zinc-blende indium(III) nitride
functional: rSCAN
remark: without LO-TO splitting
ω_max(Γ): 457 1/cm
measured: InN (F-43m): highest zone-centre phonon 457 cm⁻¹ (film, Raman scattering)

Ni2OSBr2 (Pmm2), at 1.5 GPa
functional: DFT (LDA)
DOS near EF (about ±0.2 eV): 0.493 states/eV per atom
spin polarization near EF: 9.22 %
maximum local spin moment: 0.305 Bohr magnetons

trigonal Ti4WCN4 (P3m1, No. 156)
functional: DFT (PBEsol)
magnetic moment: 0.1 μB/atom

orthorhombic Pb3ZrHf2O9 (Pmm2, No. 25), in the unit cell of Pb3ZrTi2O9
functional: DFT (PBEsol)
min. optical phonon freq. at Γ (imag. as negative): 32.13 1/cm
direction-averaged optical dielectric constant: 6.280
directionally averaged long-wavelength refractive index: 2.506